Volume, by material and method

### Pt2Te3 (R-3m)
| source | value | notes |
|---|---|---|
| r²SCAN | 24.84 Å³/atom | calculated |
| GGA-PBEsol | 23.43 Å³/atom | calculated |
| LDA | 22.92 Å³/atom | calculated |
| measured | 23.54 Å³/atom | diffraction |

### V5Si3 (I4/mcm)
| source | value | notes |
|---|---|---|
| HSE06 | 12.63 Å³/atom | calculated |
| GGA-PBEsol | 12.67 Å³/atom | calculated |
| GGA-PBE | 13.05 Å³/atom | calculated |
| measured | 13.21 Å³/atom | diffraction |

### K3BiSe3 (P213)
| source | value | notes |
|---|---|---|
| r²SCAN+rVV10 | 32.45 Å³/atom | calculated |
| measured | 32.79 Å³/atom | 100 K, diffraction |

### BiHP4O12 (P-1)
| source | value | notes |
|---|---|---|
| r²SCAN | 12.74 Å³/atom | calculated |
| measured | 12.54 Å³/atom | diffraction |